Simulation summary

HSE06 predicts that ZnInAsTe (11-20) (R3m) (slab thickness = 4.3 Å) has an IP of 5.7 eV.
PBEsol predicts that the (110) surface of Rb2KOCl (Cmcm) (11.8 Å film) has an IP of 2.0 eV.
HSEsol predicts that AlSiP3 (100) (Pnma) (slab thickness = 11.7 Å) (remark: doubtful: the cells may differ in a second way, such as a distortion that only some of them made, so their differences needn't come from the stated change) has an IP of 5.6 eV.
GAM gives ZnWO4 (010) (P21/c) (slab thickness = 4.7 Å) an IP of 7.0 eV.
mTASK gives Al2BP3 (100) (Imm2) (slab thickness = 3.6 Å) an IP of 6.1 eV.
HSE06 gives SrV2O6 (010) (C2/m) (slab thickness = 3.6 Å) an IP of 8.0 eV.
HSE06 predicts that KCl3 (001) (P-1) (slab thickness = 7.6 Å) has an IP of 7.9 eV.
r2SCAN gives CaLaAgTe3 (010) (P21/m) (slab thickness = 6.5 Å) an IP of 4.8 eV.
PBEsol predicts that ZnSb2 (100) (P21/c) (slab thickness = 9.8 Å) has an IP of 4.4 eV.
r2SCAN gives a 2D form of HgNO3I (Pnma) (2-layer slab) an IP of 6.9 eV.
PBEsol gives the neutral V_Sn defect in a sheet of Sn2PtS6 (periodic cell with 27 atoms) an IP of 5.5 eV.
HSE06 predicts that the (100) surface of CaFe2SiP (I4mm) (3.9 Å film) (remark: doubtful) has an IP of 4.1 eV.
sX-LDA predicts that PbCdSnS3 (11-20) (P3m1) (slab thickness = 8.1 Å) has an IP of 5.2 eV.
r²SCAN+rVV10 predicts that a 2D form of SiSb2Te4 (R-3m) (1-layer) has an IP of 4.8 eV.
HSE12 predicts that the (010) surface of Ga2AlAsSe3 (Cm) (7.7 Å film) (remark: doubtful: the cells may differ in a second way, such as a distortion that only some of them made, so their differences needn't come from the stated change) has an IP of 6.7 eV.
r²SCAN+D3(BJ) predicts that a 2D form of ZrSe2 (R-3m) (1-layer) has an IP of 6.0 eV. Experimentally, ZrSe2 (P-3m1) has an ionisation energy of 6.12 eV (single crystal, (001) face, photoemission).
r2SCAN predicts that the (010) surface of La4N2SSe2 (C2/m) (6.0 Å film) has an IP of 3.3 eV.
r2SCAN gives a 2D form of HfS2Br2 an IP of 6.4 eV.
GAM gives BaZnSn (11-20) (P63/mmc) (slab thickness = 4.6 Å) an IP of 3.0 eV.
rVV10 gives a 2D form of HPbOI (C2/m) (3-layer slab) an IP of 5.9 eV.
r²SCAN+D3(BJ) gives PdZnF6 (11-20) (R-3) (slab thickness = 5.0 Å) an IP of 8.9 eV.
LDA gives Ti2SnO6 (10-10) (P-31m) (slab thickness = 13.0 Å) an IP of 6.8 eV.
HSE06 gives MgBe2S3 (010) (Cc) (slab thickness = 16.4 Å) an IP of 6.8 eV.
WC predicts that BaCaPb (101) (P4/nmm) (slab thickness = 4.4 Å) has an IP of 2.5 eV.